DFT results

| compound | space group | case | method | calculated band gap [eV] | measured |
|---|---|---|---|---|---|
| orthorhombic InB2N3 | Amm2 | - | DFT-LDA | 0.3 | - |
| normal spinel Ga2MgO4 | - | (001) biaxial strain, ε = +3% | PBE0@PBE | 5.7 | - |
| monoclinic ordered Ga1.5Al0.5O3 | Cm | (010) biaxial strain, ε = -0.75% | DFT (PBEsol) | 2.8 | Ga1.5Al0.5O3 (alloy, monoclinic beta, C2/m): band gap = 5.15 eV (film, XPS energy loss onset) |
| monoclinic VBiMgO5 | P21/c | (001) biaxial strain, ε = +1.6% | r2SCAN meta-GGA | 3.4 | - |
| orthorhombic perovskite TiBaO3 | - | - | GW (G0W0 from LDA) | 3.6 | TiBaO3 (tetragonal, P4mm): band gap = 3.3 eV |
| rhombohedral Al2YLuO6 | R32 | (0001) biaxial strain, ε = +2% | HSE06@PBE | 6.7 | - |
| cubic PbInPtNa | F-43m | - | DFT (PBEsol) | 0.0 | - |
| cubic SnK2Br6 | Fm-3m | (110) biaxial strain, ε = -1.5% | DFT (PBEsol) | 1.1 | - |